(11-20) TlO<sub>3</sub>Cl surface (R3m), 6.0 Å thick film by HSE06 -> theoretical direct gap E<sub>g</sub>,dir 5.936 eV
CsIn<sub>3</sub> (I-4m2) by PBEsol -> cell length a 7.059 Å, unit-cell parameter c 16.75 Å, crystal density 5.698 g cm⁻³, average nearest-neighbor distance 3.156 Å, mean bond length at the Cs site for 16-fold coordination 4.152 Å [experiment: a = 7.047, c = 16.803 Å (diffraction)]
β-Ti3Au (Pm-3n), Ta substituting for Ti, 1 in 24 by HSE06 -> density of states N(E) averaged over approximately E<sub>F</sub> ± 0.4 eV 0.612 states/eV per atom
K2MgCl2I2 (I4/mmm), Te substituting for Cl, 1 in 10 by PBEsol -> total spin moment m<sub>s</sub> of the cell 1 μB, maximum site-projected spin moment 0.413 μB
MgSbAs (Cmc2<sub>1</sub>) by PET-OMAD-S (machine-learned potential) -> atomic volume 24.5 Å³ per atom
(010) Nb<sub>5</sub>TiC<sub>6</sub> surface (C2/m), 9.4 Å thick film by HSE06 -> density of states N(E) averaged over approximately E<sub>F</sub> ± 0.2 eV 0.294 states/eV per atom
Mo<sub>2</sub>V<sub>2</sub>S<sub>3</sub>Te<sub>5</sub> (P3m1) by r2SCAN -> density of states N(E) averaged over approximately E<sub>F</sub> ± 0.4 eV 0.224 states/eV per atom, spin polarization near the Fermi level 3.74 %, maximum site-projected spin moment 1.117 μB
CaPt2AlSi (P4/nmm), neutral C interstitial, 30-atom cell by r2SCAN -> density of states N(E) averaged over approximately E<sub>F</sub> ± 0.4 eV 0.372 states/eV per atom
MoPt<sub>9</sub>In<sub>2</sub> (P4/mmm), Zn on the Pt site (site 3 of 4), 1 out of 18 by PET-MAD-S 1.6 (machine-learned potential) -> ΔE<sub>sub</sub> 0.06 eV
CuIn<sub>2</sub>S<sub>2</sub>Se<sub>2</sub> (C2), neutral S monovacancy, 35-atom host supercell by PBEsol -> density of states N(E) averaged over approximately E<sub>F</sub> ± 0.4 eV 0.517 states/eV per atom
GeO2 (Pnma), (100) surface, 7.2 Å film by HSE06 -> theoretical direct gap E<sub>g</sub>,dir 4.304 eV [experiment: bulk GeO2 (rutile, P42/mnm): band gap 4.6 eV (single crystal, spectroscopic ellipsometry)]
VGe<sub>3</sub>O<sub>8</sub> (Immm) by PBEsol (remark: doubtful) -> electron effective mass m* 3.73 m0
(311) alpha-Sn surface (Fd-3m), H-passivated thin film, t = 5.9 Å by PBEsol+D3(BJ) (remark: doubtful: it includes the strain energy of another functional's geometry) -> surface formation energy with respect to the bulk and H<sub>2</sub> molecules 0.702 J m-2
(100) RbLiZnO<sub>2</sub> surface (C2/m), 14.3 Å thick film by BEEF-vdW -> electron affinity χ 1.94 eV
HfRu3C (Pm-3m), Ta substituting for Hf, 1 in 8 by PET-OMAD-S (machine-learned potential) -> ΔE<sub>sub</sub> 1.00 eV
AlB2-type NbB<sub>2</sub>, neutral interstitial C, 24-atom host supercell by optB88-vdW -> density of states N(E) averaged over approximately E<sub>F</sub> ± 0.4 eV 0.297 states/eV per atom